Calculated properties

Compound & Symmetry & Case & measured & Theory & Remark & Result \\
\hline
(010) LaNi2Al5 surface & Immm, orthorhombic & thickness t = 17.5 Å & - & DFT-PBEsol & - & electronic density of states near the Fermi level (within about 0.2 eV) 0.417 states/eV per atom \\
Ag2CdSnSe4 & Pm, monoclinic & neutral antisite Sn on the Cd sublattice, 32-atom supercell & - & DFT-r2SCAN & - & mean outward NN displacement Δr around the defect -0.062 Å; largest atomic shift in the host crystal 0.579 Å \\
Zr4InSiC2 & P-6m2 & neutral C interstitial, 32-atom cell, from the pure elements & - & DFT-HSE06 & doubtful: it includes the strain energy of another functional's geometry & formation enthalpy 0.71 eV \\
Mg4AlNbO8 & F-43m, cubic & neutral missing Mg atom, 56-atom supercell, elemental reference states & - & WC & doubtful: it includes the strain energy of another functional's geometry & formation enthalpy 8.44 eV \\
In5ScN6 & Pmm2 & - & - & MACE-MPA-0 (machine-learned potential) & - & elastic Debye temperature θD 358.3 K \\
WTi3C4 & I4/mmm, tetragonal & - & - & DFT-r2SCAN & - & electronic density of states near the Fermi level (within about 0.4 eV) 0.282 states/eV per atom \\
Mg3CdZn3O7 & Cm, monoclinic & neutral missing O atom (site 1 of 7), 28-atom supercell & - & DFT (LDA) & - & theoretical largest gap near EF 1.590 eV; theoretical occupied-unoccupied gap 1.590 eV \\
Sc3Pt2In & P4/mmm & (101) surface, 6.3 Å film & - & DFT-PBEsol & - & E_surf 1.60 J m⁻² \\
Sn3PtS8 & P-3m1 & - & - & TASK & - & effective mass of electrons 1.36 m0 \\
Na2ScAgF6 & R3 & neutral F interstitial, 30-atom cell, from the pure elements & - & DFT-HSE06 & doubtful: it includes the strain energy of another functional's geometry & formation enthalpy 0.02 eV \\
CuIn3As2Se2 & P-4m2 & neutral As-on-Cu antisite, 32-atom cell, from the pure elements & - & DFT-r2SCAN & - & formation enthalpy 3.13 eV \\
(311) Cu3Au-type TiIr3 surface & - & thickness t = 5.8 Å & - & r2SCAN+SOC & doubtful: it includes the strain energy of another functional's geometry & E_surf 3.29 J m⁻² \\
BiSb2Te4 & R-3m, rhombohedral & sheet, 2 ML & - & HSE03 & - & E_vac − EF 4.33 eV \\
TaNbC & P3m1, trigonal & vanadium at the Nb position, with 16.7% vanadium & - & DFT-PBEsol & - & electronic density of states near the Fermi level (within about 0.4 eV) 0.410 states/eV per atom \\
VCo3 & P63/mmc, hexagonal & - & VCo3 (P6/mmm): volume 11.21 Å³/atom (diffraction) & DFT-r2SCAN & - & cell volume per atom 10.5 Å³/atom \\
(110) HfPd2Ag surface & P4/mmm, tetragonal & thickness t = 7.2 Å & - & DFT (LDA) & doubtful & electronic density of states near the Fermi level (within about 0.2 eV) 0.435 states/eV per atom \\
Sr2Ca2SbBiO & I4mm, tetragonal & P at the Bi position, substitution level 1/5 & - & DFT-PBEsol & - & energy of substitution -0.29 eV \\
Na3AlAs2 & Ibam, orthorhombic & neutral missing Al atom, 48-atom supercell & - & DFT-HSE06 & - & theoretical largest gap near EF 0.461 eV; theoretical occupied-unoccupied gap 0.461 eV; total magnetic moment per cell 3 Bohr magnetons; largest on-site spin moment 0.347 Bohr magnetons \\
VSb3Se8 & R-3m, rhombohedral & - & - & rVV10 & without LO-TO splitting & top zone-centre optical mode 229 cm-1 \\
Ru4Ir & P-6m2, hexagonal & - & - & DFT (LDA) & - & electronic density of states near the Fermi level (within about 0.4 eV) 0.838 states/eV per atom \\
Fe2Co3Ga & P-3m1 & (10-10) surface, 6.9 Å film & - & DFT-HSE06 & - & magnetic moment per atom 1.96 μB/atom \\
Nb2Mn3Rh & P63/mmc, hexagonal & - & - & DFT-HSE06 & - & electronic density of states near the Fermi level (within about 0.4 eV) 0.594 states/eV per atom \\
(010) Cs2TiF4Cl2 surface & C2/m, monoclinic & thickness t = 10.3 Å & - & DFT-r2SCAN & - & electron affinity χ 3.83 eV \\
ZrSnSe4 & P21/m, monoclinic & - & - & HSE06+D3 & - & theoretical smallest valence-to-conduction band gap at the same k-point 1.618 eV \\
Hg2Zn3SeTe4 & Cm, monoclinic & I at the Te position (site 3 of 4), substitution level 1/12 & - & mBEEF & doubtful: it includes the strain energy of another functional's geometry & energy of substitution 0.82 eV \\
Ru2Pt2NiAl5 & P4/mmm, tetragonal & neutral missing Ru atom, 40-atom supercell, elemental reference states & - & DFT-PBEsol & - & formation enthalpy 1.62 eV \\
(111) In3Sn surface & Pm-3m, cubic & thickness t = 13.6 Å & - & r2SCAN+SOC & - & E_surf 0.39 J m⁻² \\
beta-CoGa & - & Ge at the Co position, substitution level 1/16 & - & MS-PBEl & - & electronic density of states near the Fermi level (within about 0.4 eV) 0.402 states/eV per atom; DOS spin polarization near EF 15.16 %; total magnetic moment per cell 9.525 Bohr magnetons; largest on-site spin moment 0.884 Bohr magnetons \\
KNaGdTaO5 & P4/nmm, tetragonal & - & - & MACE-MPA-0 (machine-learned potential) & - & formation enthalpy -2.89 eV per atom \\
MnAu6CdAg & Cm & - & - & DFT-r2SCAN & - & electronic density of states near the Fermi level (within about 0.4 eV) 0.269 states/eV per atom; DOS spin polarization near EF -8.33 %; largest on-site spin moment 4.220 Bohr magnetons \\
BaMnS2O8 & R-3 & neutral H interstitial, 36-atom cell & - & DFT-PBEsol & - & theoretical largest gap near EF 2.291 eV; theoretical occupied-unoccupied gap 0.000 eV \\
CaPtIn5 & P4/mmm, tetragonal & Ge at the In position (11-fold site), substitution level 1/20 & - & r2SCAN+SOC & doubtful: it includes the strain energy of another functional's geometry & energy of substitution 0.61 eV \\